Calculated properties

CoGa2 in P4/mmm, (001) surface, 5.7 Å film; GGA-PBE; WF 4.30 eV
Cd$_2$ZnS$_2$Se in Cm, No. 8; Stillinger-Weber (force field); atomic volume 24.0 Å3/atom
Ga$_5$P$_3$As$_2$ in I-4m2, No. 119; GGA-PBE; calculated E$_g$^dir 0.954 eV [experiment: GaP0.6As0.4 (alloy, F-43m): smallest direct gap = 2.16 eV (polycrystal, 1e+17 carriers per cm³, 300 K, electroreflectance)]
NaLiNb$_2$O$_6$ in R3, No. 146, Mg at the Li position, 1/4 substitution; GGA-PBEsol (remark: doubtful); ΔE$_{sub}$ -0.24 eV
MoRu in P-6m2, No. 187, (11-20) face, film 8.3 angstroms in thickness; r²SCAN; DOS within ~0.2 eV of E$_F$ 0.937 states/eV per atom
AuCuIn$_2$ in P-3m1, No. 164; GGA-PBEsol; calculated bandgap 0.00 eV
In4Se3 in Pnnm, (110) surface, 9.3 Å film; DFT-LDA; average nearest-neighbor distance 2.698 Å; film thickness (nucleus to nucleus) 8.893 Å; min. internuclear distance 2.597 Å
AsPI$_6$ in R3, No. 146; PBE+D3(BJ) (remark: doubtful); Poisson's ratio (Voigt–Reuss–Hill average) 0.218
TaGa$_2$Al in I-4m2, No. 119; GGA-PBEsol; DOS within ~0.2 eV of E$_F$ 0.158 states/eV per atom; average Fermi velocity 3.859 10⁵ m/s
CoFe in Pm-3m, No. 221, neutral Fe-on-Co antisite defect, 32 atoms/cell; GGA-PBE; DOS within ~0.4 eV of E$_F$ 0.667 states/eV per atom; DOS spin polarization near E$_F$ -48.53 %; net spin magnetisation per cell 71.6 Bohr magnetons; maximum local spin moment 2.752 Bohr magnetons
t-ZrO$_2$, (1 0 1) face, film 8.8 angstroms in thickness; r²SCAN; average nearest-neighbor distance 2.065 Å; film thickness (nucleus to nucleus) 7.563 Å; min. internuclear distance 2.030 Å
Ga2AlInAsPSb2 in Cm; AM05; atomic volume 26.4 Å3/atom
NaBaP in P-62m, No. 189, (10-10) face, film 13.6 angstroms in thickness; GGA-PBE; CBM depth below vacuum 1.78 eV
Sn2Si4C5Ge in Cm; SevenNet-l3i5 (machine-learned potential); G$_H$ 71.12 GPa; Hill-averaged Young's modulus 181.7 GPa; Poisson's ratio (Voigt–Reuss–Hill average) 0.277; hardness (Vickers, empirical estimate) 10.74 GPa
BaTeO$_3$ in P2$_1$/m, No. 11; GGA-PBEsol; unit-cell parameter b 5.948 Å; c 7.029 Å; crystallographic density D$_x$ 5.734 g cm⁻³; average nearest-neighbor distance 2.053 Å; lattice angle β of the conventional cell 106.0 deg; average nearest-neighbor distance around Ba (CN = 7) 2.783 Å [experiment: a = 4.633, b = 5.943, c = 7.104 Å (X-ray diffraction, on the paper's own axes)]
LaCu2Sn2 in P4/nmm, (100) surface, 9.0 Å film; PET-MAD-S 1.6 (machine-learned potential); surface energy 0.99 J m⁻²